DFT results

WC gives rhombohedral Ta$_2$CrMn$_3$ (No. 166) a theoretical bandgap of 0.00 eV.
TASK predicts that trigonal Mg$_6$S$_5$Se (No. 164) has a theoretical bandgap of 4.10 eV.
r²SCAN+rVV10 predicts that rhombohedral ordered GaSn$_{0.5}$Si$_{0.5}$Se (No. 160) has a theoretical bandgap of 0.00 eV.
hybrid DFT (HSE06) gives Ga4NP2Sb (P3m1) (+2% uniaxial strain along [1-100], other dimensions held) a theoretical bandgap of 0.00 eV.
B3LYP gives SrAg2Se2 (I4/mmm) (remark: doubtful: the k-points may have missed a band edge, or a crossing of bands) a theoretical bandgap of 1.68 eV.
rev-vdW-DF2 predicts that orthorhombic SrSeS (No. 63) has a theoretical bandgap of 0.40 eV.
HSE12 gives trigonal Sn$_3$PtS$_6$Se$_2$ (No. 156) (uniaxial [11-20] strain of +2.4%) a theoretical bandgap of 0.98 eV.
TASK gives monoclinic Cs$_2$NaInI$_4$ (No. 10) a theoretical bandgap of 4.31 eV.
DFT-LDA gives tetragonal SrPdP (No. 109) (uniaxial [100] strain of -0.5%) a theoretical bandgap of 0.00 eV.
hybrid DFT (HSE06) predicts that orthorhombic Ta$_3$VWCr (No. 44) has a theoretical bandgap of 0.00 eV.
HSE06+D3(BJ) gives orthorhombic GaB$_3$N$_2$As$_2$ (No. 44) a theoretical bandgap of 1.05 eV.
r²SCAN+rVV10 gives trigonal V$_6$Sn$_2$O (No. 164) (in the unit cell of Ti$_6$Sn$_2$O) a theoretical bandgap of 0.00 eV.
BEEF-vdW gives monoclinic ordered Y$_2$P$_{0.5}$As$_{0.5}$Bi (No. 10) a theoretical bandgap of 0.00 eV.
HSE12s+SOC gives monoclinic bismuth orthoniobate (No. 13) (in the unit cell of InNbO$_4$) a theoretical bandgap of 2.95 eV. As measured, unstrained BiNbO4 (phase not stated) has a band gap of 2.6 eV.
DFT (PBEsol) predicts that K2SrSnTe4 (I-42m) has a theoretical bandgap of 0.82 eV.
hybrid DFT (HSE06) predicts that alpha-PbO2-type magnesium dihydride (input cell of Pbcn symmetry) has a theoretical bandgap of 4.74 eV.
ωB97X gives tetragonal CsNaCaH$_4$ (No. 107) a theoretical bandgap of 8.82 eV.
r²SCAN+SOC predicts that tetragonal ordered Ba$_2$Sb$_{0.5}$P$_{0.5}$ (No. 123) has a theoretical bandgap of 0.00 eV.
HSE12s gives RuO2 (P42/mnm) (+0.5% uniaxial strain along [100]) a theoretical bandgap of 0.00 eV. When unstrained RuO2 (rutile, P42/mnm) is measured, the band gap is 0 eV (metallic, no gap).
SG4 predicts that rhombohedral ordered Cd$_{0.5}$Zn$_{0.5}$S$_{0.75}$Te$_{0.25}$ (No. 160) (-2% (0001) biaxial strain) has a theoretical bandgap of 0.00 eV.
hybrid DFT (HSE06) predicts that tetragonal copper tantalum nitride (No. 123) has a theoretical bandgap of 0.00 eV. Measurements on CuTaN2 (delafossite, R-3m) find a band gap of 1.5 eV (powder, diffuse reflectance).
DFT-LDA gives monoclinic Cu2SiS3 (Cc) (+3.6% uniaxial strain along [001]) a theoretical bandgap of 0.91 eV. In the lab, unstrained Cu2SiS3 (Cc) shows a band gap of 2.56 eV (powder).
hybrid DFT (HSE06) predicts that Nb2H (C2/m) has a theoretical bandgap of 0.00 eV.
DD-r²SCANH predicts that GdCuO2 (P63/mmc) (at 3 GPa) has a theoretical bandgap of 4.19 eV.